Simulation summary

marcasite iron disulfide; LDA; atomic volume 12.9 A^3/atom [observed: volume 13.61 Å³/atom (diffraction)]
zinc-blende mercury telluride, at 4 GPa; PET-OMat-S (machine-learned potential); atomic volume 33.7 A^3/atom [observed: HgTe (F-43m) at ambient pressure: volume 34.01 Å³/atom (diffraction)]
fluorite magnesium fluoride; PBEsol; atomic volume 10.1 A^3/atom [observed: MgF2 (P42/mnm): volume 10.87 Å³/atom (diffraction)]
SrFBr [P63/mmc]; SevenNet-l3i5 (machine-learned potential); atomic volume 23.8 A^3/atom
Tb6Cr16GeSi6 [Fm-3m]; PBE; atomic volume 16.0 A^3/atom
A15 Mo3Al [Pm-3n]; r²SCAN; atomic volume 15.2 A^3/atom
ordered Sc0.5In0.5N [P4/mmm]; PBEsol; atomic volume 11.9 A^3/atom
cubic SbNa3; SevenNet-l3i5 (machine-learned potential); atomic volume 27.0 A^3/atom [observed: SbNa3 (P63/mmc): volume 29.48 Å³/atom (diffraction)]
ordered InSe0.5S0.5 [P-6m2], +2% biaxial strain in the (0001) plane; vdW-DF-C09; atomic volume 28.3 A^3/atom
Ca3SnSe4 [Pmmm]; LDA; atomic volume 25.0 A^3/atom
In2B2N3Sb [Cm]; rev-vdW-DF2; atomic volume 16.0 A^3/atom
Mg4Sb2BrCl [P2/m]; PBE (remark: doubtful: the cells may differ in a second way, such as a distortion that only some of them made, so their differences needn't come from the stated change); atomic volume 32.1 A^3/atom
GaAlN2 [P4/mmm]; PBE; atomic volume 9.1 A^3/atom
Hf2ZrS6 [P-3m1], -1.5% biaxial strain in the (0001) plane; PBE+D3(BJ); atomic volume 21.1 A^3/atom
Ni2AgSn [Fm-3m], +1.2% biaxial strain in the (110) plane; PBEsol; atomic volume 14.3 A^3/atom
matlockite-type SrFCl [P4/nmm]; PET-OMat-S (machine-learned potential); atomic volume 20.5 A^3/atom [observed: volume 19.74 Å³/atom (diffraction)]
Ga3PAs2 [I-4m2]; PBEsol; atomic volume 21.8 A^3/atom
ZrSi4C3Ge2 [R3m]; LDA; atomic volume 13.7 A^3/atom
ordered Mg0.75Zn0.25S [P-6m2]; PBEsol; atomic volume 20.4 A^3/atom
RuCo4Si10 [C2/m], at 8 GPa; r²SCAN; atomic volume 12.4 A^3/atom
K2CuAs [Cmcm], at 4.5 GPa; PBE; atomic volume 24.7 A^3/atom
In4SiO8 [C2/m], at 3 GPa; MACE-MPA-0 (machine-learned potential); atomic volume 13.1 A^3/atom
MnHgSSe [P3m1], at 1 GPa; PBEsol; atomic volume 24.5 A^3/atom
Cs2CdPbBr6 [Fm-3m], -2% biaxial strain in the (001) plane; PBEsol; atomic volume 35.4 A^3/atom